We ran HSE06 on a (11-20)-oriented BiLuO3 surface (R3c) (5.9 Å film) and found that its theoretical band-gap energy is 4.30 eV.

We ran r2SCAN on a (0 0 1)-oriented Co4Ge6Mn surface (I-42m) (12.8 Å film) (remark: doubtful: it includes the strain energy of another functional's geometry) and found that its surface energy σ is 1.46 J/m^2.

When a neutral germanium-site vacancy (V_Ge) (site 9 of 14) in Ge7Sn (Pm) (32-atom cell, Ge-rich) is calculated with PBEsol (remark: doubtful: a label or description may not fit the structure that was computed), the formation enthalpy is 1.37 eV.

We ran PET-OMAD-S (machine-learned potential) on a neutral zinc-on-zirconium antisite defect (Zn_Zr) in Al3Zn3Zr2 (Pmmm) (32-atom cell, from the pure elements) and found that its formation enthalpy is 2.72 eV.

We ran TASK on a neutral gallium-site vacancy (V_Ga) in Al4Ga2LaPd (P4/mmm) (32-atom cell) and found that its density of electronic states g(E) within roughly 0.4 eV on either side of the Fermi level is 0.235 states/eV per atom.

When the (100) surface of Al2MoO6 (P42/mnm) (6.7 Å film) is calculated with HSE06, the ionization energy is 8.26 eV.

We ran r2SCAN on tantalum digermanide (TaGe2) (Fmmm) and found that its volume per atom is 16.1 Å^3/atom. Experiment gives TaGe2 (P6222) a volume of 15.79 Å³/atom (diffraction).

When a (10-10)-oriented Pt7Rh2 surface (P-31m) (4.1 Å film) is calculated with r2SCAN, the surface energy σ is 2.27 J/m^2.